Compound, Symmetry, Case, Method, Mean atomic volume [Å³ per atom], experimental value
CaGe₂O₅, P1̄, (010)-plane biaxial strain: +2%, rigid-ion Morse (force field), 12, unstrained CaGe2O5 (P-1): volume 11.35 Å³/atom (diffraction)